Calculated properties

perovskite GdCrO₃ by HSE → calculated smallest direct gap 4.48 eV; vs expt.: band gap = 3.21 eV (powder, UV-Vis diffuse reflectance)